Computed values

formula, symmetry, system, method, remark, result, experimental value
ZrV3Si8, Cm, -, r²SCAN, -, density of states within about 0.4 eV of the Fermi energy 0.473 states/eV per atom, -
L10 PtFe, P4/mmm, -1.5% biaxial strain in the (110) plane, PBEsol, not the ground state, density of states within about 0.4 eV of the Fermi energy 1.074 states/eV per atom; maximum spin magnetic moment on a single atom 2.794 Bohr magnetons; strain-induced change in total energy 5.966 meV atom⁻¹; mean in-plane normal stress in the tension-positive convention -4.914 GPa, "PtFe (P4/mmm): ordered moment = 2.8 μB (for Fe, by neutron diffraction, on a bulk sample)"
Hf4CN3, C2/m, "C2/m chemical order, 38% hetero-pairs", AM05, -, density of states within about 0.4 eV of the Fermi energy 0.252 states/eV per atom, -
TiTaGeSi3, C222, -, PBEsol, -, density of states within about 0.4 eV of the Fermi energy 0.287 states/eV per atom, -
V4Ni4SnSi3, P-43m, -, PBE, -, density of states within about 0.4 eV of the Fermi energy 0.923 states/eV per atom; spin polarization P close to the Fermi level 73.33 %; maximum spin magnetic moment on a single atom 1.207 Bohr magnetons, -
D8m Mo5Si3, -, -0.5% (001) biaxial strain, AM05, -, density of states within about 0.4 eV of the Fermi energy 0.618 states/eV per atom; strain-induced change in total energy 1.224 meV atom⁻¹; mean in-plane normal stress in the tension-positive convention -2.801 GPa, -
TaNb6N7, R-3, at 6 GPa, PBEsol, -, density of states within about 0.4 eV of the Fermi energy 0.412 states/eV per atom, -
BaMo6S8, R-3, -1% biaxial strain in the (0001) plane, r²SCAN, -, density of states within about 0.4 eV of the Fermi energy 0.463 states/eV per atom; strain-induced change in total energy 1.477 meV atom⁻¹; mean in-plane normal stress in the tension-positive convention -1.254 GPa, -
Ti3W2VN6, Amm2, external pressure of 6 GPa, PBE, -, density of states within about 0.4 eV of the Fermi energy 0.415 states/eV per atom, -
GaSiGe2, P1, "P1 chemical order, 62% hetero-pairs", PBE, doubtful, density of states within about 0.4 eV of the Fermi energy 0.339 states/eV per atom, -
WAl4, Cm, "+1% [001] uniaxial strain, lateral dimensions fixed", PBEsol, doubtful, density of states within about 0.4 eV of the Fermi energy 0.282 states/eV per atom, -
Co9PtNi2, P4/mmm, -, LDA, -, density of states within about 0.4 eV of the Fermi energy 1.166 states/eV per atom; spin polarization P close to the Fermi level -56.03 %; maximum spin magnetic moment on a single atom 1.662 Bohr magnetons, -